Simulation summary

ScHf2N2 in Immm / r²SCAN / incompressibility 178 GPa
CaRu2Si2 in I4/mmm, #139 / r²SCAN / incompressibility 125 GPa
Nb2CAs MAX phase / r²SCAN / incompressibility 216 GPa [measured: bulk modulus 224 GPa (MAX phase)]
BaCuO2 in Cmcm, #63 / r²SCAN+U / incompressibility 89 GPa [measured: BaCuO2 (Im-3m): bulk modulus 114 GPa]
GeTe in Cmcm, #63 / r²SCAN+D4 / incompressibility 25 GPa [measured: GeTe (R3m): bulk modulus 36.7 GPa (resonant ultrasound spectroscopy at room temperature)]
CaTiTeO6 in P312, #149 / r²SCAN / incompressibility 111 GPa
Mg2SnGeN4 in Pc, #7 / r²SCAN / incompressibility 146 GPa
SnTa2O6 in C2/c / r²SCAN+rVV10 / incompressibility 127 GPa
Ba2HfSnO6 in Fm-3m, #225 / r²SCAN / incompressibility 166 GPa
BaAs2P in C2/m / r²SCAN+rVV10 / incompressibility 44 GPa
Cu2ZnSiTe3S in P1, #1 / r²SCAN+rVV10 / incompressibility 65 GPa
KLaTiNbO6 in F-43m, #216 / r²SCAN / incompressibility 191 GPa
Cu3Se2 in P-421m, #113 / r²SCAN / incompressibility 83 GPa
PbSnTe2 in R-3m, #166 / r²SCAN / incompressibility 43 GPa
Mo3Te4 in R-3 / r²SCAN+rVV10 / incompressibility 43 GPa
HfTi2N3 in P-3m1, #164 / r²SCAN / incompressibility 277 GPa
Ba2ZnN2 in I4/mmm, #139 / r²SCAN / incompressibility 59 GPa
Fe5Pd in P4/mmm, #123 / r²SCAN / incompressibility 178 GPa
Ag2GaBSe4 in I-4, #82 / r²SCAN / incompressibility 66 GPa
Al2TeS2 in I41md, #109 / r²SCAN+rVV10 / incompressibility 33 GPa
Cu2WO5 in C2/m, #12 / r²SCAN+U / incompressibility 64 GPa
Zr5Te6 in P-3m1, #164 / GGA-PBEsol / incompressibility 80 GPa
Ti3MoN4 in Pm-3m, #221 / r²SCAN / incompressibility 312 GPa
ZnInAlSe4 in I-4, #82 / r²SCAN / incompressibility 39 GPa
δ′-LiAl3 / r²SCAN / incompressibility 70 GPa
ZrSnTe in P4/nmm, #129 / r²SCAN / incompressibility 88 GPa
Cs2Hf3Se6 in C2/m / r²SCAN+rVV10 / incompressibility 43 GPa
RbZnAuS2 in Cmme, #67 / r²SCAN / incompressibility 26 GPa
ScFeGe2 in Pbam, #55 / r²SCAN / incompressibility 106 GPa
Ra3BiO in Pm-3m, #221 / r²SCAN+rVV10 / incompressibility 37 GPa
Zn2Ti3O8 in P63mc, #186 / r²SCAN+U / incompressibility 163 GPa
Ca2AlCrO5 in Ima2, #46 / r²SCAN / incompressibility 149 GPa